According to GAM, In3AlNP3 in No. 38 has a formation energy of 0.2 eV per atom.
At the r²SCAN level, Na9NTe3 in No. 221 shows an atomic volume of 25 A^3/atom.
At the r2SCAN0 level, CH3Cl3Sn in No. 62 (under an applied pressure of 3 GPa) shows a calculated band-gap energy of 6.1 eV.
At the PBEsol level, Cs2InCrCl6 in No. 225 (keeping the Cs2InCrBr6 lattice) shows a magnetic moment of 0.3 Bohr magnetons per atom.
At the PBEsol+SOC level, ZrTiO4 in I-4m2 shows a calculated min. direct gap of 2.491 eV. Experimentally, ZrTiO4 (alloy, Pbcn) has a band gap of 3.65 eV (diffuse reflectance at room temperature).
At the SevenNet-l3i5 (machine-learned potential) level, ReMoO6 in P4/mmm shows a lowest optical phonon frequency at Γ (imaginary shown as negative) of -189.2 1/cm.
At the PBEsol level, SrPtTeO6 in P312 shows an atomic volume of 14 A^3/atom.
At the r²SCAN level, ScAl3N4 in P-43m shows a G_VRH of 88.92 GPa, a Hill-averaged Young's modulus of 231.0 GPa, an elastic stiffness constant C11 of 260.6 GPa, an elastic stiffness constant C12 of 156.4 GPa and an elastic stiffness constant C44 of 127.3 GPa.
According to r²SCAN, Co4Ag3 in No. 166 (uniaxial [11-20] strain of +1.5%, laterally clamped) has a mean distance to the closest neighbouring atom of 2.514 Å, a shortest Ag–neighbor distance in the first coordination shell of 2.689 Å and a largest Ag–ligand distance in the first coordination shell of 2.989 Å.
According to PBEsol+D3(BJ), ordered LiGaSe1.5Te0.5 in No. 5 has a bulk elastic modulus of 41 GPa.
According to HSE06, tetragonal germanium disulfide in No. 122 has a calculated band-gap energy of 3.9 eV. In experiments on GeS2 (amorphous), the optical gap is 3.07 eV (298 K, Tauc gap).
According to rev-vdW-DF2, Nb2CSTe in P3m1 has a formation energy of -0.8 eV per atom.